First-principles data

[vdW-DF3-opt2] CsSmGeSe4 (P212121) (remark: 4f levels left out): theoretical electronic band gap = 1.5 eV [measured: band gap 2.2 eV (orthorhombic)]
[revPBE] Cu3SbSe4 (I-42m): cell length a = 5.782 angstrom, unit cell dimension c = 11.509 angstrom [measured: a = 5.645 Å (famatinite)]
[PBE+D3] bismuthinite (bismuth sulfide) (Pnma): static relative permittivity = 68 [measured: static permittivity 100 (single crystal)]
[r2SCAN meta-GGA] BeI2 (beryllium iodide) (I41/acd): formation enthalpy = -0.7 eV atom⁻¹ [measured: BeI2 (phase not stated): formation enthalpy -192.5 kJ/mol, or -0.665 eV/atom (298.15 K)]
[r2SCAN+D4] spinel CdCr2Se4 (Fd-3m): net spin moment = 0.9 Bohr magnetons per atom [measured: saturation moment per atom 0.803 μB (spinel)]
[DFT (PBEsol)] Ba2BiFeS5 (Pnma): local spin moment on Fe = 3.13 Bohr magnetons [measured: ordered moment 3.78 μB (for Fe, at a low temperature, by neutron diffraction, on a powder)]
[optB88-vdW] Ni3Sn-type LaAl3 (P63/mmc): formation enthalpy = -0.5 eV atom⁻¹ [measured: formation enthalpy -176 kJ/mol (powder, direct calorimetry)]
[HSE06 hybrid DFT] HoFeO3 (Pnma): static relative permittivity = 26
[HSE06+D3] CaAlSiN3 (CASN) (Cc): V/N = 11 Å³/atom
[vdW-DF2] KEuSiS4 (P21): cell length a = 6.776 angstrom, cell length b = 6.831 angstrom, unit cell dimension c = 8.638 angstrom, interaxial angle β = 107.46 degrees
[HSE06 hybrid DFT] CsCl-type CsBr (Pm-3m): electronic dielectric constant = 2.80 [measured: electronic permittivity 2.87]
[PET-OMATPES (a learned potential that was trained on r2SCAN), at its own relaxed structure and not DFT's] PbB4O7 (Pmn21): formation enthalpy = -2.4 eV atom⁻¹ [measured: formation enthalpy -2858 kJ/mol, or -2.468 eV/atom (298 K)]